First-principles data

## Cd2HfSnO6 (R3)
HSE06@PBE results
calculated band gap: 2.97 eV

## NbW3S7Se (Pm), -1% biaxial strain in the (001) plane
DFT (LDA) results
volume: 17.1 Å³/atom

## TiHf₂NbSi₄ (#47), +1.6% biaxial strain in the (100) plane, other dimensions held
DFT-PBEsol results
density of states within about 0.2 eV of the Fermi level: 0.542 states/eV per atom
energy relative to the unstrained cell: 7.420 meV/atom
mean in-plane stress, positive in tension: 4.711 GPa

## Sn₃S₂Se (#164), on the lattice of Pb3S2Se
DFT-PBEsol results
mean distance to the nearest neighbour: 2.967 Å
mean distance from the Sn site to its 6 nearest neighbours: 2.980 Å

## anti-CdI2-type Ti₂O, -4.5% biaxial strain in the (0001) plane, other dimensions held
DFT-PBE results
remark: without LO-TO splitting
top optical phonon: 549 cm-1

## ScTaO₄ (#115)
PET-OMat-S (machine-learned potential) results
volume: 10.8 Å³/atom

## Y₂O₃ (#167)
DFT-PBE results
static permittivity: 16.8
experiment: Y2O3 (Ia-3): static permittivity = 15 (gate dielectric)

## Pb₂ZrTiO₆ (#123), started as P4/mmm
DFT-r2SCAN results
lattice constant a: 5.710 Å
lattice constant c: 4.079 Å
density: 8.109 g/cm³
mean distance to the nearest neighbour: 2.159 Å
shortest distance from Pb to another atom: 2.855 Å

## SiGe (Imm2), +0.8% uniaxial strain along [100]
Tersoff (force field) results
volume: 21.4 Å³/atom

## Sr3MgPtO6 (R-3c)
DFT (LDA) results
remark: doubtful: the differences between the cells may be largely numerical noise or rounding
hole mass (harmonic mean over directions): 1.669 m_e

## CaMgO2 (Imma)
SevenNet-0 (machine-learned potential) results
energy of formation: -2.74 eV/atom

## K4PbCSe (R3m)
PBE+D3(BJ) results
mean electron mass: 1.72 m_e

## SnZn5S6 (P3m1)
DFT-PBEsol results
remark: doubtful: the gap is so narrow that the bands may be inverted
mean electron mass: 0.76 m_e

## NbMoS₄, sheet, +1% uniaxial strain in its plane, at right angles to a shortest lattice vector
DFT-PBEsol results
work function: 6.06 eV

## ordered In₀.₅Al₁.₅O₃ (#8)
DFT (LDA) results
mean electron mass: 0.33 m_e

## AlB₅N₃P₃ (#38)
PBE+D3(BJ) results
hole mass (harmonic mean over directions): 0.192 m_e

## SnS2 (P6222)
DFT-HSE06 results
calculated smallest direct gap: 1.800 eV
experiment: SnS2 (CdI2 type (C6), P-3m1): smallest direct gap = 2.88 eV (direct transition, optical absorption)

## SrLaGaO₄ (#107), +2% uniaxial strain along [110]
DFT-PBEsol results
energy relative to the unstrained cell: 2.750 meV/atom
uniaxial stress, positive in tension: 3.468 GPa

## CaMgNF (#119)
PET-MAD-S 1.6 (machine-learned potential) results
bulk modulus: 88 GPa

## Li₂CdPb (#225)
DFT-r2SCAN results
volume: 19.7 Å³/atom
experiment: volume = 18.71 Å³/atom (diffraction)

## Ca₄HfO₆ (#167)
SevenNet-0 (machine-learned potential) results
volume: 14.0 Å³/atom

## Ba2TiTaO6 (P4/mmm), at 12 GPa
LAK results
density of states within about 0.2 eV of the Fermi level: 0.201 states/eV per atom

## AlBAs2, sheet
DFT-PBE results
ionization energy: 5.08 eV

## AuAlSSe (#9), on the lattice of AgAlSSe
DFT-PBE results
hole mass (harmonic mean over directions): 0.630 m_e

## ScZnAlO₄ (#160), -1.5% biaxial strain in the (0001) plane
PET-OMat-S (machine-learned potential) results
volume: 10.9 Å³/atom

## Co3GeSi2 (Cmmm), +2% biaxial strain in the (010) plane
DFT (LDA) results
density of states within about 0.2 eV of the Fermi level: 0.988 states/eV per atom
spin polarisation near the Fermi level: -42.59 %
largest spin moment on one atom: 0.429 μB

## CsCl-type RhAl
revPBE results
density of states within about 0.2 eV of the Fermi level: 0.296 states/eV per atom
mean Fermi velocity: 5.437 10⁵ m/s

## BaSrW₂O₈ (#82), +2.25% biaxial strain in the (001) plane
DFT-HSE06 results
calculated band gap: 5.91 eV

## Sr₂HfTiO₆ (#87)
PW91 results
energy of formation: -3.40 eV/atom

## AgWO₃ (#221)
DFT-PBEsol results
volume: 11.8 Å³/atom

## cinnabar (HgS)
DFT (LDA) results
shear modulus (Hill average): 18.65 GPa
Young's modulus (Hill average): 48.31 GPa
elastic constant C11: 60.38 GPa
elastic constant C12: 20.47 GPa
elastic constant C13: 31.43 GPa
elastic constant C33: 72.23 GPa
experiment: C11 = 35.36 GPa (cinnabar, single crystal), C12 = 7.02 GPa (cinnabar, single crystal), C13 = 8.66 GPa (α (cinnabar), single crystal, constant electric field), C33 = 48.6 GPa (α (cinnabar))

## ordered CoGe₀.₂₅Si₀.₇₅ (#146), +1.2% shear strain between [0001] and [11-20]
DFT-PBEsol results
energy relative to the unstrained cell: 0.561 meV/atom
shear stress: 1.369 GPa